Simulation summary

C<sub>3</sub>O<sub>3</sub>Rb (C2/m); LAK; computed largest energy gap near the Fermi level 2.767 eV; computed energy gap between occupied and unoccupied states 1.096 eV
Br<sub>5</sub>Cs<sub>2</sub>IZr (I4mm), K<sub>Cs</sub> center, 1 in 8; r²SCAN+D3(BJ)-ATM; computed largest energy gap near the Fermi level 2.587 eV; computed energy gap between occupied and unoccupied states 2.587 eV
LiCuIn2Se4 (I-42m), Ge substituting for In, 1 in 8; HSE06; computed largest energy gap near the Fermi level 0.711 eV; computed energy gap between occupied and unoccupied states 0.000 eV [measured: undoped LiCuIn2Se4 (alloy, I-42d): band gap = 1.5 eV]
CaO<sub>3</sub>Sn (R-3), Nb<sub>Sn</sub> center, 1 in 8; HSE06; computed largest energy gap near the Fermi level 3.809 eV; computed energy gap between occupied and unoccupied states 1.095 eV; net μ<sub>spin</sub> per cell 1 μB; maximum local spin moment 0.538 μB [measured: undoped CaO3Sn (R-3): band gap = 4.4 eV (powder, optical absorption)]
alpha-quartz GeO<sub>2</sub>; HISS; computed largest energy gap near the Fermi level 6.834 eV; computed energy gap between occupied and unoccupied states 6.834 eV [measured: band gap = 6.6 eV (hexagonal, quartz type)]
InAl3As2Sb2 (Cm), Ga substituting for In, 1 in 4; PBEsol; computed largest energy gap near the Fermi level 0.542 eV; computed energy gap between occupied and unoccupied states 0.542 eV
In<sub>2</sub>Se<sub>6</sub>Zn<sub>3</sub> (R3), Br<sub>Se</sub> center (site 1 of 4), 1 in 18; r²SCAN; computed largest energy gap near the Fermi level 1.397 eV; computed energy gap between occupied and unoccupied states 0.000 eV
ZrTiPt2Si2 (R3m), neutral Pt vacancy (next to 4 Si, 1 Ti and 3 Zr), 24-atom cell; HLE17; computed largest energy gap near the Fermi level 0.535 eV; computed energy gap between occupied and unoccupied states 0.535 eV
CuLaS<sub>2</sub> (P2<sub>1</sub>/c), As<sub>S</sub> center (3-fold site), 1 in 16; r²SCAN; computed largest energy gap near the Fermi level 1.103 eV; computed energy gap between occupied and unoccupied states 0.000 eV
HHfN (F-43m), As<sub>N</sub> center, 5% As; DSH; computed largest energy gap near the Fermi level 2.332 eV; computed energy gap between occupied and unoccupied states 2.332 eV
kesterite Cu2ZnSnSe4 (I-4), Cd substituting for Cu (site 1 of 2), 1 in 8; HSE06 (remark: doubtful); computed largest energy gap near the Fermi level 0.574 eV [measured: undoped Cu2ZnSnSe4 (I-4): band gap = 0.98 eV (powder, diffuse reflectance)]
ZrSiO4 (I41/amd), Ge substituting for Si, 1 in 6; DD-RSH-CAM; computed largest energy gap near the Fermi level 8.139 eV; computed energy gap between occupied and unoccupied states 8.139 eV [measured: undoped ZrSiO4 (I41/amd): band gap = 7.1 eV (estimate from synchrotron-excited luminescence spectra)]
HgZn3S4 (Pm), Cl substituting for S (site 5 of 8), 1 in 16; HSE06; computed largest energy gap near the Fermi level 1.790 eV; computed energy gap between occupied and unoccupied states 0.000 eV
AuCsI<sub>4</sub>O<sub>12</sub> (C2), N<sub>O</sub> center (site 3 of 6), 4.17% N; DD-RSH-CAM; computed largest energy gap near the Fermi level 5.072 eV; computed energy gap between occupied and unoccupied states 5.072 eV; net μ<sub>spin</sub> per cell 1 μB; maximum local spin moment 0.691 μB [measured: undoped AuCsI4O12 (C2): band gap = 2.6 eV]
In4GaAlP6 (P3m1); PBEsol; computed largest energy gap near the Fermi level 0.642 eV; computed energy gap between occupied and unoccupied states 0.642 eV
MnO<sub>6</sub>Sc<sub>2</sub>Ti (R3), Cu<sub>Mn</sub> center, 1 in 4; HSE06 (remark: doubtful); computed largest energy gap near the Fermi level 2.542 eV; computed energy gap between occupied and unoccupied states 0.484 eV; net μ<sub>spin</sub> per cell 14 μB; maximum local spin moment 4.503 μB